Al2InP3 in P6322 (-1.2% biaxial strain in the (10-10) plane) was studied in r2SCAN+rVV10, where its volume equals 17.5 Å³ per atom.
MgCdSeS in No. 25 was studied in HSE, where its volume equals 20.4 Å³ per atom.
RbK3N4F2 in No. 8 was studied in LDA, where its volume equals 17.3 Å³ per atom.
Sn2TeSe4S2 in No. 5 was studied in LDA, where its volume equals 24.4 Å³ per atom.
CuGa3Sb2Te2 in No. 115 was studied in r2SCAN+rVV10, where its volume equals 27.7 Å³ per atom.
MgTiPtCu in No. 216 was studied in SOGGA11, where its volume equals 15.6 Å³ per atom.
Measurements on Cs2SiF6 (Fm-3m) find a volume of 19.52 Å³/atom (diffraction). Within GGA-PBEsol, Cs2SiF6 in No. 225 is found to have a volume of 19.1 Å³ per atom.
InAlN2 in No. 156 (+0.5% biaxial strain in the (11-20) plane) was studied in PET-MAD-S 1.6 (machine-learned potential), where its volume equals 13.0 Å³ per atom.
Within LDA, Na2CuAs in Cmcm is found to have a volume of 19.5 Å³ per atom.
Within GGA-PBEsol, SrCaF4 in Cmmm is found to have a volume of 17.4 Å³ per atom.
Within r²SCAN, AlNbO4 in No. 65 is found to have a volume of 10.3 Å³ per atom.
Within GGA-PBEsol, Ba3La4O9 in No. 146 is found to have a volume of 19.2 Å³ per atom.